First-principles data

lautite (CuAsS) (space group Pnma, #62)
functional: PBEsol
E$_{form}$: -0.19 eV atom⁻¹
lab value: formation enthalpy = -64.3 kJ/mol (at 298 K, by electromotive force measurements)

trigonal Ti1 W2 (space group P-3m1, #164)
functional: r2SCAN
E$_{form}$: -0.06 eV atom⁻¹

Zn2TeCl3 (space group P21/c)
functional: r2SCAN+D4
E$_{form}$: -1.14 eV atom⁻¹

monoclinic Al1 As1 Cu1 O5 (space group P2$_1$/c, #14)
functional: r2SCAN
E$_{form}$: -1.82 eV atom⁻¹

zinc telluride (ZnTe)
functional: HSE06
E$_{form}$: -0.62 eV atom⁻¹
lab value: formation enthalpy = -119.2 kJ/mol (experimental value from handbooks)

tetragonal C1 N4 Ti8 (space group P-4m2, #115)
functional: r2SCAN
E$_{form}$: -1.44 eV atom⁻¹

Sc2TiN3 (space group I4/mmm)
functional: r2SCAN
E$_{form}$: -2.08 eV atom⁻¹

orthorhombic Al2 O5 Sn1 (space group Cmcm, #63)
functional: r2SCAN+rVV10
E$_{form}$: -2.73 eV atom⁻¹